We ran HSE06 on monoclinic ordered Mg0.4Cd0.6Te (No. 5) and found that its calculated band gap is 2.20 eV. When Mg0.4Cd0.6Te (alloy, F-43m) is measured, the band gap is 2.35 eV (film, 5 K). We ran HSE06+D3 on a sheet of orthorhombic H2HgNCl (No. 51) (2 layers thick) and found that its calculated band gap is 2.57 eV.